tetragonal Ag2Pt5 (I4/mmm, no. 139) by PBEsol -> elastic constant C33 267.0 GPa, elastic constant C44 78.15 GPa, Poisson's ratio (Hill average) 0.369, longitudinal speed of sound in a polycrystal 4.067 km/s, transverse speed of sound in a polycrystal 1.853 km/s, elastic Debye temperature 249.8 K
tetragonal BaZrO3 (barium zirconate) (I4/mcm, no. 140) by MACE-MPA-0 (machine-learned potential) -> volume 15.4 Å³/atom; vs experimental value: BaZrO3 (Pm-3m): volume = 14.73 Å³/atom (diffraction)